Within WC, SrMg6In2 (P4/mmm) is found to have a formation energy of -0.17 eV/atom. Sc substituting for Hf in HfZr3Bi4 (Pmmn) (1 in 4) was studied in BEEF-vdW, where its density of states within about 0.4 eV of the Fermi level equals 0.603 states/eV per atom. Within LDA, bismuth disulfide (BiS2) (C2/m) is found to have a calculated widest gap near the Fermi level of 0.907 eV and a calculated gap between filled and empty levels of 0.907 eV. In the lab, it shows a band gap of 1.1 eV (monoclinic high-pressure phase, powder, UV-Vis-NIR spectroscopy). Within HSE06, the (110) face of Al2PAs (I-42d) (film thickness 3.9 Å) is found to have a calculated smallest direct gap of 2.952 eV. Within GGA-PBEsol, ThFe2Ge2 (I4/mmm) is found to have a formation energy of -0.56 eV/atom. A neutral P vacancy (site 2 of 3) in In2PAs (Pmm2) (32-atom cell, from the pure elements) was studied in r²SCAN (remark: doubtful), where its formation energy equals 2.60 eV. Within PET-OMat-S (machine-learned potential), NbCrTe5 (P21/m) (remark: without LO-TO splitting) is found to have a highest zone-center phonon of 227 cm-1. The (100) face of Cs2MgCl4 (I4/mmm) (film thickness 10.1 Å) was studied in HSE06, where its calculated band gap equals 5.37 eV. Within PBEsol+DMFT, a Ti-on-Ca substitution (11-fold site) in Ca3SiO (Imma) (Ti doping level: 8.33%) is found to have a largest lasting moment of a d shell in the paramagnet of 1.833 μB and a largest instantaneous moment of a d shell of 2.160 μB. The (010) face of tungsten diarsenide (WAs2) (C2/m) (film thickness 9.9 Å) was studied in HSE06 (remark: doubtful: it includes the strain energy of another functional's geometry), where its surface energy equals 1.49 J/m2. Within r²SCAN, the (001) face of silver orthosilicate (Ag4SiO4) (P42/n) (film thickness 4.6 Å) is found to have an electron affinity of 5.23 eV. A Cd-on-In substitution (site 1 of 3) in Ag3In2GaSe6 (C2) (substituted fraction x = 1/4) was studied in GGA-PBEsol, where its calculated gap between filled and empty levels equals 0.000 eV. MgRh2Si (Fm-3m) was studied in r²SCAN, where its formation energy equals -0.80 eV/atom. The (010) face of VW2GeSi5 (Fmm2) (film thickness 13.6 Å) was studied in r²SCAN+rVV10, where its work function equals 4.34 eV. A neutral interstitial Li atom in Na2CaZn2O4 (C2/m) (27-atom cell, chemical potentials of the pure elements) was studied in HSE06 (remark: doubtful: it includes the strain energy of another functional's geometry), where its formation energy equals 0.66 eV. The (100) face of D022 VPd3 (film thickness 5.7 Å) was studied in GGA-PBEsol (remark: not the ground state), where its magnetic moment equals 0.40 μB/atom.